Compound, Symmetry, Case, Theory, Calculated Eg [eV], expt.
In2GeSTe2, Fmm2, -, WC, 0.00, -
ZnPS3, R-3, -, evGW0@PBEsol, 3.51, ZnPS3 (C2/m): band gap 3.5 eV
wurtzite zinc telluride, P63mc, -, r²SCAN0, 3.23, "ZnTe (P63mc): band gap 2.3 eV (nanostructure, micro-photoluminescence of single nanowires at room temperature)"
TaNiSi, P-62m, on the lattice of ZrNiSi, r²SCAN+rVV10+SOC, 0.00, -
Mg-Zr-Al compound MgZr2Al, P4/mmm, -, LDA (VWN), 0.00, -
Be2Hg2STe3, Pmm2, -3% (001) biaxial strain, DFT-HSE06, 0.82, -
K3OBr, P4/mbm, -, WC, 1.01, -
strontium hexafluorotitanate, R-3m, -, WC, 4.40, -
K2NaLiSSe, Pmm2, +0.5% biaxial strain in the (100) plane, r²SCAN+D3(BJ), 3.21, -
GeSi3, R-3, +1% [0001] uniaxial strain, GFN1-xTB (tight binding), 0.00, -
HfSe (hafnium selenide), P4/nmm, -, DFT-r2SCAN, 0.00, -
Sc2AlO (scandium aluminum oxide), P63/mmc, -, DFT (LDA), 0.00, -
TaNbCo2Si2 (tantalum niobium cobalt silicide), P-4m2, -, M06-SX, 1.89, -
Sc6Zn2AlIn3, I4mm, -, DFT-PBEsol, 0.00, -
γ'-molybdenum monocarbide, P63/mmc, at p = 4 GPa, DFT-HSE06, 0.00, "MoC (NaCl type, Fm-3m) at ambient pressure: band gap 0 eV (a metal, no gap)"
PbBiVO5 (lead bismuth vanadium oxide), P-1, -1% [001] uniaxial strain, DFT-HSE06, 3.94, -
CaPtO3 (calcium platinum oxide), Cmcm, -, DFT-HSE06, 3.01, -
Tm-In compound Tm2In, P63/mmc, at p = 4 GPa, HISS, 0.00, -
GaAl6P4As3, R3m, -1% (11-20) biaxial strain, DFT-HSE06, 1.90, -
TaNb5N3, Cm, -, optB88-vdW, 0.00, -
K2Ag2ThS4 (potassium silver thorium sulfide), C2/m, -, DFT-PBEsol, 1.45, -
YCu4Al, F-43m, on the lattice of ScCu4Al, rev-vdW-DF2, 0.00, -
PtSSe, C2/m, "+2.4% biaxial strain in the (100) plane, other dimensions held", DD-RSH-CAM, 1.06, -
Ti3V3C5N, P4/mmm, -, HSE12, 0.00, -